Computed values

- hexagonal AlAsBN in P-6m2: vdW-DF-cx calculated smallest direct gap 0.726 eV
- ITe, 2D sheet, strained -0.75% along both in-plane axes: HSE06@PBE calculated smallest direct gap 1.504 eV
- InAl3As4 in P-43m, +0.75% uniaxial strain along [001]: B3LYP calculated smallest direct gap 2.372 eV
- monoclinic GeO8Si3 in P2/m: hybrid DFT (HSE06) calculated smallest direct gap 5.781 eV
- orthorhombic O2Zr in Pca21: DFT (PBEsol) calculated smallest direct gap 3.882 eV; vs experimental value: O2Zr (monoclinic, P21/c): smallest direct gap 5.3 eV (electron energy loss spectroscopy)
- tetragonal O3PbTi, -3% uniaxial deformation along [100]: hybrid DFT (HSE06) calculated smallest direct gap 3.672 eV
- GeBiSb3S7 in P3m1, at 1 GPa: PBE0@PBE (remark: doubtful: the step to a band edge, which was taken from another method's bands, may not hold here) calculated smallest direct gap 1.238 eV
- monoclinic Ba2LaO6Ta in C2/m, (001) in-plane biaxial strain of -1%: HSE06@PBE calculated smallest direct gap 5.582 eV